{"compound": "pyrophanite (manganese titanate)", "space_group": "R-3, No. 148", "method": "r2SCAN meta-GGA", "calculated minimum direct band gap [eV]": 1.99}
{"compound": "hexagonal NiNb₃S₆ (nickel niobium sulfide)", "space_group": "P6₃22, No. 182", "method": "GGA-PBE", "volume [Å³/atom]": 17, "observed": "volume = 17.12 Å³/atom (diffraction)"}
{"compound": "tetragonal intermetallic LuZrPt₂Pb", "space_group": "P4₂/mnm, No. 136", "system": "NM calculation", "method": "r2SCAN meta-GGA", "ρ_calc [g/cm3]": 13.97, "crystal binding energy relative to isolated atoms [eV/atom]": 5.87, "D(E_F) [per eV per atom]": 0.447}
{"compound": "CsMgCuC4", "space_group": "I-4m2", "method": "r2SCAN meta-GGA", "volume [Å³/atom]": 21}
{"compound": "tetragonal RbZn₄As₃ (rubidium zinc arsenide)", "space_group": "P4/mmm, No. 123", "method": "HSE06 hybrid DFT", "bulk modulus calculated with the HSE06 hybrid functional [GPa]": 35, "G_HSE06 [GPa]": 20, "E (HSE06) [GPa]": 50}
{"compound": "cubic Ba₂PaMoO₆ (barium protactinium molybdenum oxide)", "space_group": "Fm-3m, No. 225", "method": "r2SCAN+U", "volume [Å³/atom]": 16}
{"compound": "monoclinic CoMnVN₃ (cobalt manganese vanadium nitride)", "space_group": "Cm, No. 8", "method": "r2SCAN meta-GGA", "volume [Å³/atom]": 11}
{"compound": "NaLu2HF6", "space_group": "P3", "method": "PBEsol ΔSCF, scaled to measurement", "estimated energy of the first Ce³⁺ 4f–5d absorption band [eV]": 4.14}
{"compound": "tetragonal K₂VO(P₂O₇)", "space_group": "P4bm, No. 100", "method": "r2SCAN meta-GGA", "remark": "the magnetic order is undecided", "maximum local magnetic moment [Bohr magnetons]": 0.70, "saturation magnetization [T]": 0.00, "energy by which FM order is favored over the best competing order [meV per magnetic atom]": -1}
{"compound": "HfCoB4", "space_group": "Cmmm", "method": "r2SCAN meta-GGA", "total magnetic moment per atom [μ_B/atom]": 0.0}
{"compound": "tetragonal UMn₂B₂ (uranium manganese boride)", "space_group": "I4/mmm, No. 139", "method": "GGA-PBE", "total magnetic moment per atom [μ_B/atom]": 0.0}
{"compound": "monoclinic LiGa₄VO₈ (lithium gallium vanadium oxide)", "space_group": "C2/m, No. 12", "method": "r2SCAN+U", "formation energy per atom [eV/atom]": -2.3}
{"compound": "LuNiSi", "space_group": "Pnma", "method": "GGA-PBE", "calculated energy gap [eV]": 0.0}
{"compound": "triclinic HfNbI₅ (hafnium niobium iodide)", "space_group": "P-1, No. 2", "method": "r2SCAN+D4", "ρ_calc [g/cm3]": 6.28, "E_compound − E_competing phases [meV per atom]": 40}
{"compound": "cubic BiCu₃Ir₄O₁₂ (bismuth copper iridium oxide)", "space_group": "Im-3, No. 204", "method": "r2SCAN meta-GGA", "ρ_calc [g/cm3]": 10.63, "E_compound − E_competing phases [meV per atom]": 106, "crystal binding energy relative to isolated atoms [eV/atom]": 4.65, "D(E_F) [per eV per atom]": 0.20}
{"compound": "rhombohedral iron(III) sulfide", "space_group": "R-3c, No. 167", "method": "r2SCAN meta-GGA", "calculated minimum direct band gap [eV]": 0.52}